{"formula": "tetragonal CuInSn₂", "sg": "P4/mmm", "xc": "HSEsol", "computed electronic band gap [eV]": 0.00}
{"formula": "SrZnBiH", "sg": "P3m1", "case": "(11-20) surface, 13.5 Å film", "xc": "HSE12", "computed electronic band gap [eV]": 1.95}
{"formula": "Sc6RuP2", "sg": "P-62m", "case": "(10-10) surface, 18.5 Å film", "xc": "HSE06", "computed electronic band gap [eV]": 0.00}
{"formula": "cubic TiRhAs", "sg": "F-43m", "case": "(110) facet, 8.2 Å slab", "xc": "r2SCAN", "computed electronic band gap [eV]": 0.21}
{"formula": "monoclinic Sr₂PtZn", "sg": "P2₁/m", "xc": "HISS", "computed electronic band gap [eV]": 0.00}
{"formula": "orthorhombic Zr₂TiIr₂In₃", "sg": "Amm2", "case": "(010) facet, 12.9 Å slab", "xc": "PBEsol", "computed electronic band gap [eV]": 0.00}
{"formula": "trigonal Hg₄Mg₈TeS₇Se₄", "sg": "P3m1", "xc": "PBEsol", "computed electronic band gap [eV]": 0.57}
{"formula": "orthorhombic Nb₈Fe", "sg": "Fmmm", "case": "(010) facet, 14.5 Å slab", "xc": "HISS", "computed electronic band gap [eV]": 0.00}
{"formula": "orthorhombic AuHS", "sg": "Aem2", "case": "atomically thin sheet, thickness of 2 layers", "xc": "HSE12", "computed electronic band gap [eV]": 3.18}
{"formula": "PuOsB4", "sg": "Cmmm", "xc": "HSE06", "remark": "not the ground state", "computed electronic band gap [eV]": 0.00}
{"formula": "cubic MoCr", "sg": "Fd-3m", "xc": "HSE12s", "computed electronic band gap [eV]": 0.00}
{"formula": "monoclinic ZrMoO₅", "sg": "C2/c", "xc": "TPSSh", "computed electronic band gap [eV]": 3.10}
{"formula": "Ta2RuFe3", "sg": "P63/mmc", "case": "(10-10) surface, 8.2 Å film", "xc": "PBEsol", "computed electronic band gap [eV]": 0.00}
{"formula": "YPo", "sg": "Fm-3m", "case": "(001) surface, 12.5 Å film", "xc": "HISS", "computed electronic band gap [eV]": 0.00}
{"formula": "tetragonal Ba₃SrCa₂", "sg": "P4/mmm", "xc": "HSE06", "computed electronic band gap [eV]": 0.00}
{"formula": "BaPtGa3", "case": "(100) film, about 11 Å thick, with Al for the outermost Ga", "xc": "HSE12s", "computed electronic band gap [eV]": 0.00}
{"formula": "orthorhombic In₃AsSb₂", "sg": "Cmc2₁", "case": "(010) facet, 9.3 Å slab", "xc": "r2SCAN", "computed electronic band gap [eV]": 0.00}
{"formula": "IrBiTe", "sg": "P213", "case": "(001) surface, 9.8 Å film", "xc": "HSE06", "computed electronic band gap [eV]": 0.38}
{"formula": "monoclinic Cu₂ZrSTe₂", "sg": "C2/m", "xc": "HSEsol", "computed electronic band gap [eV]": 0.90}
{"formula": "rhombohedral VSn₂Se₆", "sg": "R-3", "xc": "r2SCAN", "remark": "not the ground state; doubtful", "computed electronic band gap [eV]": 0.00}
{"formula": "CsVS3", "case": "(100) film, about 10 Å thick (on the ordered crystal's own axes), with O for the outermost S", "xc": "HSE06", "computed electronic band gap [eV]": 0.32}
{"formula": "orthorhombic Rb₂CdFCl₃", "sg": "Immm", "xc": "HSE12s", "computed electronic band gap [eV]": 5.12}
{"formula": "monoclinic FeCo₄Ni₈", "sg": "C2/m", "case": "(100) facet, 7.8 Å slab", "xc": "r2SCAN", "computed electronic band gap [eV]": 0.00}
{"formula": "orthorhombic Cu₂SiS₃", "sg": "Cmc2₁", "xc": "SCAN0", "computed electronic band gap [eV]": 3.41, "observed": "Cu2SiS3 (Cc): band gap = 2.56 eV (powder)"}
{"formula": "K2VBr6", "sg": "C2/m", "case": "(110) surface, 11.7 Å film", "xc": "PBEsol+DMFT", "computed electronic band gap [eV]": 0.00}
{"formula": "ThNiPb", "sg": "F-43m", "case": "(110) surface, 9.3 Å film", "xc": "HSEsol+SOC", "computed electronic band gap [eV]": 0.24}
{"formula": "hexagonal Cu₃In", "sg": "P6₃/mmc", "case": "(0001) facet, 10.7 Å slab", "xc": "HSE06", "computed electronic band gap [eV]": 0.00}
{"formula": "KCd2F5", "sg": "Immm", "case": "(100) surface, 7.0 Å film", "xc": "HISS", "computed electronic band gap [eV]": 6.37}
{"formula": "monoclinic Pb₃SnTe₂Se₂", "sg": "C2/m", "xc": "HSE06", "computed electronic band gap [eV]": 0.65}
{"formula": "Nb4W3", "case": "(0001) film, about 13 Å thick ({111} on the underlying cubic axes), with Cr for the outermost W", "xc": "HSE06", "computed electronic band gap [eV]": 0.00}
{"formula": "monoclinic In₂AlN₂P", "sg": "C2", "xc": "HSE06", "computed electronic band gap [eV]": 0.00}
{"formula": "La6PS5", "sg": "C2/m", "xc": "r2SCAN+SOC", "computed electronic band gap [eV]": 0.00}